[DD-RSH-CAM] CaHe2TiF6 (Fm-3m): computed smallest direct gap = 12.04 eV
[DD-r2SCANH] YVO4 (I41/amd), at 3 GPa: computed smallest direct gap = 5.346 eV; vs experiment: YVO4 (zircon, I41/amd) at ambient pressure: band gap 3.8 eV (single crystal, optical absorption and reflectance)
[r2SCAN+D3(BJ)] Sn3PtS6Se2 (P3m1), +2.4% uniaxial strain along [11-20]: computed smallest direct gap = 1.404 eV
[optB86b-vdW] MgCd4S2Se3 (R3m): computed smallest direct gap = 0.776 eV
[r2SCAN+D3(BJ)] Hg2Zn3Se4Te (No. 160): computed smallest direct gap = 0.203 eV
[r2SCAN] ordered GeS0.5Se1.5 (No. 12) (remark: doubtful: the gap is so narrow that the bands may be crossed or inverted): computed smallest direct gap = 0.231 eV
[HSE06] Mg2SiO4 (No. 36), pressure: 5 GPa: computed smallest direct gap = 7.074 eV; vs experiment: Mg2SiO4 (forsterite, Pnma) at ambient pressure: band gap 8.7 eV (300 K, normal-incidence specular reflectance)
[HSE06] Sc3GaAlN5 (No. 160), [0001] axis strained by +3%, remaining dimensions unchanged: computed smallest direct gap = 3.461 eV
[DD-RSH-CAM] Ba2MgSeO6 (Fm-3m): computed smallest direct gap = 4.175 eV
[HSE06] SrCuAgGeS3Se (P1) (remark: doubtful: this method may have relaxed the cell to another structure than the given one): computed smallest direct gap = 2.144 eV
[M06-SX] La2Ti2O7 (No. 12): computed smallest direct gap = 6.059 eV; vs experiment: La2Ti2O7 (P21): optical gap 4.0 eV
[r2SCAN] ordered MgS0.5Te0.5 (No. 160): computed smallest direct gap = 2.068 eV